Computed values

- Mg2CdZnO4 (P3m1): rSCAN calculated E_g 1.4 eV
- CsCl-type RuAl, uniaxially strained by -2.4% along [001]: HSE06 calculated E_g 0.0 eV; vs lab value: unstrained RuAl (Pm-3m): band gap = 0 eV (metallic, no gap)